Computed values

1. V-Mo-Pd compound V2MoPd (space group P4/nmm): r²SCAN (remark: doubtful: the average over energy may be far from the value at the Fermi level itself, and can even change the other way) DOS within ~0.4 eV of EF 0.798 states/eV per atom
2. MnHgSe2 (manganese mercury selenide) (space group R-3m), (11-20) slab, 8.4 Å thin film: PBEsol+DMFT largest local d moment surviving at long times in the paramagnet 3.506 μB, largest instantaneous d-shell magnetic moment 3.701 μB
3. La2ScTe2S2 (space group I4/mmm), (100) surface, 9.5 Å film: r²SCAN average nearest-neighbor distance ⟨dNN⟩ 2.755 Å, slab thickness between the outermost nuclei 7.804 Å, shortest interatomic distance d_min 2.396 Å
4. Ta-Cu-Al compound TaCu2Al (space group P4mm), (110) slab, 4.0 Å thin film: HSE06 theoretical Eg 0.0 eV
5. zirconium disulfide (space group C2/m), neutral S-on-Zr antisite (site 2 of 2), S-rich case, periodic cell with 36 atoms: r2SCAN-L (remark: doubtful: it includes the strain energy of another functional's geometry) defect formation enthalpy ΔHf 1.7 eV
6. In6NP4As (space group R3), neutral In vacancy (site 4 of 4), calculated in a cell of 24 atoms: LDA theoretical ε(lowest unoccupied) − ε(highest occupied) 0.000 eV
7. Sc8CS4 (space group R-3m), neutral S vacancy (site 2 of 2), calculated in a cell of 26 atoms: r²SCAN DOS within ~0.4 eV of EF 0.654 states/eV per atom
8. Sr2CuB2O6 (space group P2_1/c), neutral Cu-on-Sr antisite, calculated in a cell of 44 atoms: DSH theoretical ε(lowest unoccupied) − ε(highest occupied) 6.169 eV, total spin magnetic moment of the cell 5 μB, highest spin moment of any atom 0.894 μB
9. Mg-Sn compound MgSn5 (space group P-62m), (10-10) slab, 9.8 Å thin film: r²SCAN WF 3.9 eV
10. GaO (space group Imm2), (110) surface, 5.8 Å film: r2SCAN+rVV10 (remark: doubtful: it includes the strain energy of another functional's geometry) surface energy σ 2.2 J/m2
11. ZnTe (space group C222): PBEsol average volume per atom 25 Å³ per atom [experiment: ZnTe (F-43m): volume 28.22 Å³/atom (diffraction)]
12. La3PdZn (space group C2/m): r²SCAN ΔHf -0.5 eV/atom
13. Ga2AlB2P5 (space group Cm), Sn substitutional on Ga (site 2 of 2), substitution level 1/10: r²SCAN substitution energy E_sub 2.2 eV
14. RbZnI3 (rubidium zinc iodide) (space group C2/m), (001) slab, 17.5 Å thin film: r²SCAN E_vac − E_VBM 6.1 eV
15. HfSHBr (space group R3m): MS1 theoretical Eg 2.6 eV
16. ZnIn6GeN8 (space group Pm), neutral Ge-on-In antisite (site 6 of 6), calculated in a cell of 32 atoms: HSE06 theoretical max. energy gap near EF 0.511 eV, theoretical ε(lowest unoccupied) − ε(highest occupied) 0.000 eV